Simulation summary

Task: estimate the PET-OMAD-S (machine-learned potential) result for Mg2TlY3 [P-3m1].
Answer: incompressibility 47 GPa

Q: What does PBEsol give for BIn2PSb2 [I-4m2]?
A: The G_VRH is 29.07 GPa, the Hill Young's modulus EH is 75.67 GPa, the elastic constant C11 is 97.79 GPa, the elastic constant C12 is 41.11 GPa, the elastic constant C13 is 47.28 GPa and the elastic constant C33 is 105.9 GPa.

Task: estimate the r2SCAN result for AlAs2B [P-4m2].
Answer: calculated lowest direct band-gap energy E_dir 1.026 eV

Q: What does LDA give for cassiterite (tin(IV) oxide) (at 8 GPa)?
A: The CBM effective mass is 0.20 m_0.
As measured, SnO2 (P42/mnm) at ambient pressure has an electron mass of 0.3 m_e (density-of-states).

Q: What does PBEsol give for rock-salt LiCl [Fm-3m]?
A: The CBM effective mass is 0.46 m_0.

Task: estimate the PBEsol result for CdSeTeZn [Pmm2].
Answer: G_VRH 18.97 GPa, Hill Young's modulus EH 50.63 GPa, νH 0.335, longitudinal sound speed in the polycrystalline material 3.659 km s⁻¹ and polycrystalline transverse sound velocity 1.825 km s⁻¹

Task: estimate the PBE result for rock salt scandium monoarsenide [Fm-3m] (-2.4% biaxial strain in the (001) plane).
Answer: out-of-plane (c-axis) ρλ product 37.14 10⁻¹⁶ Ω m²

Q: What does PBEsol give for MoTi [Pm-3m]?
A: The volume is 15 Å³ per atom.

Q: What does LAK give for MgO [Fm-3m] (-1.2% biaxial strain in the (111) plane)?
A: The volume is 9 Å³ per atom.
Measurements on unstrained MgO (Fm-3m) find a volume of 9.35 Å³/atom (300 K, diffraction).

Task: estimate the r2SCAN result for HfNbCN [P3m1] (remark: without LO-TO splitting).
Answer: highest-frequency Γ mode without LO–TO splitting 712 cm^-1

Task: estimate the LDA result for Al3Rh [P-6m2] (remark: without LO-TO splitting).
Answer: highest-frequency Γ mode without LO–TO splitting 352 cm^-1

Task: estimate the PET-OMAD-S (machine-learned potential) result for Li2O [Fm-3m] (at 10 GPa) (remark: without LO-TO splitting).
Answer: highest-frequency Γ mode without LO–TO splitting 603 cm^-1
In the lab, Li2O (antifluorite, Fm-3m) at ambient pressure shows a highest zone-centre phonon of 520 cm⁻¹ (powder, Raman spectroscopy).